NaNO2 (Imm2): theory against experiment

Static dielectric constant. Calculations give 5.255 with PBE, 4.5 with r2SCAN and 4.978 with PBEsol. In the lab it is 8 (single crystal, 300 K, largest value).

Bulk modulus. Calculations give 22.6 GPa with revTPSS, 26.3 GPa with B3LYP, 30.8 GPa with r2SCANh, 30.4 GPa with r2SCAN, 20.5 GPa with AM05, Reuss's bound, as under hydrostatic pressure, 28.6 GPa with r2SCAN, Reuss's bound, as under hydrostatic pressure, 21.8 GPa with AM05, 26.3 GPa with rev-vdW-DF2, Reuss's bound, as under hydrostatic pressure, 29.6 GPa with vdW-DF2, 26.3 GPa with HSE06, 25.9 GPa with PBEsol, 26.3 GPa with PBE0, 35.4 GPa with LDA and 23.8 GPa with PBE. Experiment gives 21.9 GPa (single crystal, X-ray diffraction in a diamond anvil cell).

Density. Calculations give 2.048 g/cm³ with PBE, 2.22 g/cm³ with r2SCANh, 2.159 g/cm³ with PBEsol, 2.21 g/cm³ with r2SCAN, 2.27 g/cm³ with r2SCAN+rVV10 and 2.12 g/cm³ with HSE06. Experiment gives 2.168 g/cm³ (body-centered orthorhombic).